tetragonal ThTeF2 in P4/nmm
functional: r2SCAN+D4
volume: 22.8 Å^3/atom

tetragonal barium cyanamide in I4/mcm
functional: the study of doping limits (r2SCAN, against HSE06's band edges)
p-type pinning level E_pin − E_VBM: 1.64 eV
n-type doping limit below the CBM: -0.44 eV
higher of the two doping limits, each measured into the gap from its band edge: 1.64 eV

NiAs-type PbPt, (10-10) slab
functional: PET-MAD
transition-state energy E_TS for dissociative adsorption of H2S (ML force field for both relaxation and energies): -0.20 eV
non-dissociative H2S adsorption energy for structures optimised and evaluated with a machine-learning interatomic potential: -0.46 eV
machine-learned force field (MLFF) energy of side-by-side H2S dissociation products at MLFF-optimized geometries: -1.33 eV

rhombohedral AlYF6 in R-3, (01-12) slab
functional: r2SCAN+rVV10
ionization energy: 9.94 eV

cubic ZnCu2Zr in Fm-3m
functional: DFT (r2SCAN)
magnetization M: 0.00 μB/atom

O-bridged dimer H2N-Si-O-Si-F (ε = +0.5%)
functional: VASP (PBE, half hole)
2p core-level shift (CLS) of the left silicon atom: 1.37 eV
Si(2p) core-electron binding energy shift at the right atom: 1.99 eV

hexagonal scandium arsenide in P6_3/mmc
functional: hybrid DFT (HSE06)
calculated band gap E_g: 0.00 eV
measured: ScAs (Fm-3m): band gap = 0 eV (metallic, no gap)

AlB2N3 in P-62m
functional: r2SCAN+D4
magnetization M: 0.00 μB/atom

WC gate on 2.1 nm HfO2 with a 0.5 nm SiO2 interfacial layer and 3 C in the oxygen plane
functional: our DFT code (LDA)
gate threshold voltage: 0.371 V
log10 of the gate leakage J_leak: -4.42 A/cm²
channel sheet charge density: 5.53 10¹²/cm²
effective work function (EWF): 4.57 eV
interface separation work (W_sep): 8.62 J/m²

RbSb(BO3)2 in R-3
functional: DFT (r2SCAN)
crystal density: 4.01 g cm⁻³
decomposition energy ΔE_d (compound minus competing phases): -2 meV/atom
E_coh: 5.48 eV per atom

rhombohedral Cd4CaCl10 in R-3m
functional: r2SCAN+rVV10
calculated direct gap E_g^dir: 4.27 eV

rhombohedral Be2BaO3 in R3
functional: r2SCAN+rVV10
heat of formation: -2.95 eV per atom

CaAgSb in Pnma, (101) surface
functional: DFT (PBE)
surface energy per unit area: 0.63 J/m²

trigonal Ga3Ni2 in P-3m1, H in an interstitial position (H_i)
functional: DFT (r2SCAN)
binding energy for single-H insertion: -0.76 eV
relaxation volume Ω_rel of an interstitial hydrogen atom: 3.1 Å³
change in total magnetic moment of the cell on adding one H atom: 0.00 μB

cubic (3C) BP layer with a thickness of 20 µm and a doping density of 4 × 10¹⁵ cm⁻³
functional: VASP (PBE)
BV: 288 V
maximum electric field at breakdown: 0.666 MV/cm
field giving 10⁴ impact ionizations per electron per centimeter: 0.759 MV/cm
electron v_d at breakdown: 1.33 10⁷ cm/s

tetragonal NiBaLi4 in P4/nbm
functional: DFT (r2SCAN)
heat of formation: 0.15 eV per atom

ThCr2Si2-type Ni2PrAs2 in I4/mmm, (103) slab
functional: RPBE
DFT-RPBE adsorption energy E_ads of C: 3.13 eV
energy of adsorption of CH3 (GGA-RPBE): 1.11 eV
C adsorption energy minus CH3 adsorption energy (RPBE): 2.01 eV

hexagonal close-packed titanium
functional: DFT (r2SCAN)
magnetization M: 0.00 μB/atom

B2 GaRu in Pm-3m
functional: DFT (PBE)
crystal density: 10.22 g cm⁻³
E_coh: 4.96 eV per atom
DOS at E_F: 0.96 per eV per atom

orthorhombic AlNi2Ho2 in Immm
functional: DFT (r2SCAN)
remark: 4f moments left out
magnetization M: 0.00 μB/atom

WS2, doped with 10^20.46 cm⁻³ Nb, grown at 775 °C with anion share 0.6
functional: VASP (PBEsol with hybrid band edges)
log10 p (cm^-3): 20.46
μ − μ_sat: 0.244 eV

orthorhombic CaO2C2N2 in Fdd2
functional: DFT (r2SCAN)
heat of formation: -1.23 eV per atom

CuBe2GaTe4 in I-4
functional: HSE06+D3
calculated direct gap E_g^dir: 1.90 eV
crystal density: 5.83 g cm⁻³
decomposition energy ΔE_d (compound minus competing phases): 11 meV/atom

CsCl-type InRh
functional: r2SCAN+rVV10
heat of formation: -0.53 eV per atom

rhombohedral Au7K4Ge2 in R-3m, (0001) slab
functional: DFT (PBE)
surface energy per unit area: 0.28 J/m²

Mg-MOF-74 with Ca substituted at 1 of the six metal sites and H on the linker rings
functional: our DFT code (PBE-D3)
PH3 binding energy: 60.2 kJ/mol
ρ_calc: 0.898 g cm⁻³
maximum inscribed sphere diameter: 11.1 Å
pore-limiting diameter (PLD): 10 Å

tetragonal CuTiGe2 in I4/mmm
functional: DFT (r2SCAN)
magnetization M: 0.00 μB/atom

Cu2Al2SeS3 in Pm
functional: HSE06+D3
heat of formation: -0.89 eV per atom

GaN: GaN with 4 H added, structure 3f3da1
functional: DFT (r2SCAN)
E − E_start: -1.91 eV

Zn-doped CuGaSe2 (10^20.2 cm⁻³) grown at 800 °C with an anion share of 1 and a Cu share of 1
functional: HSE with 33% exact exchange
log10 p (cm^-3): 19.76
acceptor energy level: 0.0408 eV
μ − μ_sat: -0.101 eV

orthorhombic lithium titanyl phosphate
functional: DFT (r2SCAN)
stabilization energy due to electron self-trapping: 0.80 eV
energy of the self-trapped electron level below the conduction band edge: 1.74 eV
E_CBM − E_level for an electron self-trapped on titanium: 1.74 eV

cubic PtNiY2 in Fm-3m, (111) slab, treated as non-magnetic
functional: DFT (r2SCAN)
surface energy per unit area: 1.23 J/m²